Computed values

WC run on AgCu2Sn in Fm-3m finished: density of states within about 0.2 eV of the Fermi level = 0.221 states/eV per atom, mean Fermi velocity = 11.99 10⁵ m/s
r2SCAN run on MoReS3Se in P3m1, +3.6% biaxial strain in the (0001) plane finished: calculated band gap = 0.00 eV
PBEsol run on AlIn5P6 in P-4m2, at 6 GPa finished: change in volume = -7.041 %
PBE run on MnO6Pb2Ti in P4/mmm, -2% biaxial strain in the (001) plane finished: strain normal to the (001) plane = 1.806 %
PBEsol run on hexagonal sodium antimonide, -2.4% biaxial strain in the (11-20) plane finished: lattice constant a = 5.224 Å, lattice constant c = 9.204 Å, density = 2.863 g/cm³, mean distance to the nearest neighbour = 3.039 Å, shortest distance from Na to its first shell of neighbours = 3.012 Å, longest distance from Na to its first shell of neighbours = 3.446 Å [experimental value: unstrained Na3Sb (P63/mmc): a = 5.366 Å; unstrained Na3Sb (hexagonal, P63/mmc): density 2.67 g/cm³ (calculated from crystal structure)]
HSE06@PBE run on CaSe (calcium selenide) in Fm-3m, on the lattice of CaS finished: calculated band gap = 2.84 eV [experimental value: unstrained CaSe (Fm-3m): band gap 3.85 eV]
LAK run on Ge3N8Si3 in C2 (remark: doubtful: it includes the strain energy of another functional's geometry) finished: formation energy = -0.63 eV/atom
LDA run on InSe, sheet, +4.8% biaxial strain in its plane finished: ionization potential = 5.98 eV